First-principles data

| Crystal | Space group | Case | Method | Remark | Result | measured |
|---|---|---|---|---|---|---|
| Sc<sub>2</sub>GeSiO<sub>7</sub> | Cm | - | SevenNet-0 (machine-learned potential) | without LO-TO splitting | highest phonon wavenumber at q = 0 (without LO–TO splitting) 1040 1/cm | - |
| GaB7N4P4 | Pmm2 | - | rev-vdW-DF2 | - | enthalpy of formation -0.36 eV per atom | - |
| potassium phosphide (K<sub>3</sub>P) | P6<sub>3</sub>/mmc | - | DFT-PBE | - | single-crystal elastic constant C33 32.31 GPa; single-crystal elastic constant C44 5.10 GPa; Hill-averaged Poisson ratio 0.312; aggregate compressional wave velocity V<sub>P</sub> 3.611 km/s; transverse wave speed c<sub>T</sub> in a polycrystalline solid 1.887 km/s; Debye temperature derived from elastic moduli 190.1 K | - |
| IrAgCuAl9 | P4mm | +2.25% biaxial strain in the (001) plane | MACE-MPA-0 (machine-learned potential) | - | cell volume per atom 15.5 A^3/atom | - |
| potassium scandium hafnium oxide (KScHf<sub>2</sub>O<sub>6</sub>) | Pmm2 | - | MACE-MPA-0 (machine-learned potential) | - | enthalpy of formation -3.27 eV per atom | - |
| nitratine (NaNO3) | R-3c | +1.5% biaxial strain in the (0001) plane, other dimensions held | DFT-PBEsol | - | static k value 5.6 | unstrained NaNO3 (R-3c): static permittivity = 5.2 (293 K) |
| tantalum vanadium oxide (TaV<sub>3</sub>O<sub>8</sub>) | Amm2 | +0.5% uniaxial strain along [010] | DFT-PBEsol | - | density of states N(E) averaged over approximately E<sub>F</sub> ± 0.4 eV 0.403 states/eV per atom; spin polarization near the Fermi level 79.42 %; largest atomic spin magnetic moment 1.617 Bohr magnetons; E<sub>strained</sub> − E<sub>unstrained</sub> 0.130 meV/atom; uniaxial stress (tension positive) 0.737 GPa | - |
| intermetallic Ag<sub>2</sub>In<sub>4</sub>Sn | I4mm | +2.4% biaxial strain in the (100) plane | DFT-PBEsol | - | cell volume per atom 23.3 A^3/atom | - |
| hexagonal Na<sub>3</sub>P | P6<sub>3</sub>/mmc | - | DFT-PBEsol | - | density ρ 1.798 g/cm³; mean nearest-neighbour distance 2.869 Å; cell parameter a 4.928 Å; c-axis lattice parameter 8.777 Å; average distance from the P site to its 11 nearest neighbors 3.055 Å | density = 1.74 g/cm³ (hexagonal, calculated density), a = 4.99, c = 8.814 Å (Na3As type) |
| TiSn<sub>3</sub>S<sub>3</sub>Se<sub>5</sub> | P3m1 | - | vdW-DF-cx | doubtful: the gap is so narrow that the bands may be inverted | harmonic average of the effective mass of holes over crystal directions 0.764 m_e | - |
| ordered Hf<sub>0.25</sub>Zr<sub>0.25</sub>Ti<sub>0.5</sub>N | R3m | - | AM05 | doubtful: it includes the strain energy of another functional's geometry | enthalpy of formation -1.80 eV per atom | - |
| hexagonal diamond Si | P63/mmc | +3.6% biaxial strain in the (0001) plane | DFT-PBEsol | without LO-TO splitting | highest phonon wavenumber at q = 0 (without LO–TO splitting) 486 1/cm | unstrained Si (4-layer polytype, P63/mmc): highest zone-centre phonon = 516 cm⁻¹ (powder, Raman at room temperature) |